First-principles data

With r2SCAN, we obtain for rhombohedral In2Ga3N2Sb3 (R3m, no. 160) a volume of 23 Å³ per atom.
With mTASK, we obtain for hexagonal Ta2Ir3Co3 (P-6m2, no. 187) a density of states within about 0.2 eV of the Fermi level of 0.650 states/eV per atom.
With rVV10, we obtain for monoclinic C6H8N8O8 (C2/m, no. 12) (pressurized to 6 GPa) (remark: doubtful: the cell isn't fully relaxed) a volume of 8 Å³ per atom. Experiment gives C6H8N8O8 (C2/m) at ambient pressure a volume of 9.69 Å³/atom (294 K, diffraction).
Calculations on C3H3IO2 (Cmce) with rVV10 (remark: doubtful) yield a hole mass (harmonic mean over directions) of 3.084 m_e.
Calculations on trigonal RbLiGeF6 (P312, no. 149) with PBEsol yield a mean electron effective mass of 0.71 electron masses.
Calculations on TaV2S3Se3 (Cm) with r²SCAN+D3(BJ) yield a calculated band gap of 0.0 eV.
Calculations on nitronium nitrate (nitric anhydride) (pressurized to 1 GPa) with G0W0+BSE yield an energy of the lowest bright exciton of 4.668 eV and a refractive index at 589 nm with excitons of 1.596.
Calculations on cubic Mn4Co8SnPb3 (Pm-3m, no. 221) (+0.8% uniaxial deformation along [001]) with PBEsol yield a volume of 13 Å³ per atom.
Calculations on tetragonal Ca2IrZnC (P4/mmm, no. 123) (pressurized to 20 GPa) with PBEsol yield a density of states within about 0.2 eV of the Fermi level of 0.433 states/eV per atom.
Calculations on trigonal Rb2KNb3O9 (P3m1, no. 156) with OFR2 yield a calculated smallest direct gap of 2.651 eV.
With SCAN, we obtain for tetragonal Pd2AuAl (P4/mmm, no. 123) (remark: doubtful: it includes the strain energy of another functional's geometry) a formation energy of -0.7 eV per atom.
With r²SCAN+D3(BJ), we obtain for monoclinic C3H6N2S (P21/c, no. 14) (pressurized to 0.5 GPa) a change in volume of -3.374 %.
Calculations on Hg4SSe2Te (P-4m2) with Stillinger-Weber (force field) yield an elastic constant C44 of 22.19 GPa, a Poisson's ratio (Hill average) of 0.347, a longitudinal speed of sound in a polycrystal of 3.029 km/s, a transverse speed of sound in a polycrystal of 1.466 km/s and an elastic Debye temperature of 160.4 K.
With PET-OMat-S (machine-learned potential), we obtain for ZrMo3 (Fm-3m) a volume of 17 Å³ per atom.
Calculations on tetragonal Cs2AgCuBr6 (I4/mmm, no. 139) ((001) biaxial strain, ε = +2%) with PET-MAD-S 1.6+D3(BJ) (machine-learned potential) yield an energy relative to the unstrained cell of 4.311 meV/atom and a mean in-plane stress, positive in tension of 1.030 GPa.
Calculations on SrNiBr6 (R-3) with PET-OMat-S (machine-learned potential) yield a formation energy of -1.0 eV per atom.
Calculations on tetragonal Cu6NbVTe8 (P-4m2, no. 115) with MACE-MPA-0 (machine-learned potential) yield a formation energy of -0.3 eV per atom.
With HSE06, we obtain for 3C-metallic silver a volume of 18 Å³ per atom. When Ag (Fm-3m) is measured, the volume is 16.87 Å³/atom (diffraction).
With DD-RSH-CAM, we obtain for BaSiTe3 (C2/m) a calculated band gap of 1.9 eV.
With r2SCAN, we obtain for tetragonal LuZrBi (P4/nmm, no. 129) a bulk modulus of 81 GPa.
Calculations on hexagonal Mo2GaSi (P63/mmc, no. 194) with PET-OMAD-S (machine-learned potential) yield an elastic constant C44 of 161.5 GPa, a Poisson's ratio (Hill average) of 0.313, a longitudinal speed of sound in a polycrystal of 5.997 km/s, a transverse speed of sound in a polycrystal of 3.132 km/s and an elastic Debye temperature of 415.8 K.
Calculations on hexagonal Pb3Si3N8 (P-6, no. 174) ((0001) biaxial strain, ε = +0.8%) with r2SCAN yield an energy relative to the unstrained cell of 1.094 meV/atom and a mean in-plane stress, positive in tension of 1.905 GPa.
With PBEsol, we obtain for trigonal NiCu4In3 (P3m1, no. 156) a volume of 16 Å³ per atom.
Calculations on orthorhombic In2Al2NAs3 (Cmmm, no. 65) with PBEsol yield a formation energy of 0.1 eV per atom.